Q: What does PET-OMAD-S (machine-learned potential) give for CuZnAl$_{4}$ (I422, No. 97)?
A: The incompressibility is 90 GPa.

Task: estimate the SevenNet-l3i5 (machine-learned potential) result for LaY(11$\bar{2}$0) surface (P$\bar{6}$m2, No. 187) (9.0-Å-thick slab).
Answer: surface energy per unit area 0.54 J/m^2

Q: What does GGA-PBE give for GaInO$_{3}$(0001) surface (R$\bar{3}$, No. 148) (18.8-Å-thick slab)?
A: The computed E$_{gap}$ is 1.71 eV.
In experiments on bulk GaInO3 (β-Ga2O3 type, C2/m), the band gap is 3.3 eV (approximate).

Task: estimate the GGA-PBEsol result for Sr$_{2}$HfZrO$_{6}$ (I4/m, No. 87) (remark: without LO-TO splitting).
Answer: top zone-centre optical mode 807 cm-1

Task: estimate the LDA result for SnSiO$_{4}$(100) surface (Pmn2$_{1}$, No. 31) (8.9-Å-thick slab).
Answer: computed E$_{gap}$ 0.51 eV

Task: estimate the SevenNet-0 (machine-learned potential) result for a substitutional Pb impurity at the In site (site 1 of 4) in Au$_{2}$In$_{2}$SnSb (Pmm2, No. 25) (site fraction 1/8).
Answer: energy of substitution 0.18 eV

Q: What does EAM (force field) give for TaWMo(110) surface (Fmm2, No. 42) (6.6-Å-thick slab)?
A: The surface energy per unit area is 2.63 J/m^2.

Task: estimate the LDA result for the (010) surface of TiAl2 (Cmmm) (6.0 Å film).
Answer: N(E) within ~0.2 eV of E$_{F}$ 0.424 states/eV per atom

Q: What does GW (G₀W₀@LDA) give for W$_{2}$Te$_{3}$Se (P3m1, No. 156) (remark: doubtful)?
A: The computed E$_{gap}$ is 0.99 eV.

Task: estimate the GGA-PBE result for cobalt arsenide(010) surface (Pnma, No. 62) (7.0-Å-thick slab).
Answer: computed E$_{gap}$ 0.00 eV
Experiment gives bulk CoAs (Pnma) a band gap of 0 eV (a metal, no gap).

Q: What does r²SCAN give for a substitutional Nb impurity at the Zr site in zirconium diselenide (P2$_{1}$/c, No. 14) (25% Nb-doped)?
A: The M$_{tot}$ per cell is 1 μB and the largest atomic spin magnetic moment is 0.652 μB.

Q: What does PBE0@PBE give for β-germanium nitride (P6$_{3}$/m, No. 176)?
A: The computed widest DOS gap near the Fermi level E$_{F}$ is 4.174 eV and the computed electronic gap between occupied and empty levels is 4.174 eV.

Q: What does LAK give for Co$_{2}$GeSi(001) surface (P2$_{1}$, No. 4) (4.5-Å-thick slab)?
A: The E$_{vac}$ − E$_{F}$ is 4.55 eV.

Q: What does vdW-DF-cx give for TaTi$_{2}$C$_{2}$Si (P$\bar{6}$m2, No. 187)?
A: The N(E) within ~0.4 eV of E$_{F}$ is 0.365 states/eV per atom.

Task: estimate the HSE06@PBE result for LuInO$_{3}$ (R$\bar{3}$, No. 148).
Answer: computed direct gap E$_{g}$,dir 4.762 eV

Task: estimate the GGA-PBEsol result for a substitutional Fe impurity at the Zn site in Mg$_{2}$CdZnO$_{4}$ (Pm, No. 6) ((001) biaxial strain ε$_{∥}$ = -1% (ordered-cell indexing), 1 of 4 sublattice sites).
Answer: lattice parameter along the a axis 5.273 Å, unit cell dimension b 3.291 Å, c 5.895 Å, average nearest-neighbor distance at the 4-coordinate dopant site 1.949 Å and per-atom volume change ΔV/V$_{0}$ 0.235 %